{"compound": "CdCuCs₂Cl₆", "space_group": "I4/mmm", "method": "r2SCAN+U+rVV10", "cell volume per atom [Å3/atom]": 26.8}
{"compound": "beta′-Mg₉Si₅", "method": "r2SCAN", "cell volume per atom [Å3/atom]": 19.4}
{"compound": "AlCr₄Ta₅", "space_group": "P4/mmm", "method": "r2SCAN", "cell volume per atom [Å3/atom]": 15.1}
{"compound": "C₂H₄N₃O₄PZn", "space_group": "Pca2₁", "method": "r2SCAN+rVV10", "cell volume per atom [Å3/atom]": 10.4, "expt.": "volume = 10.77 Å³/atom (296 K, diffraction)"}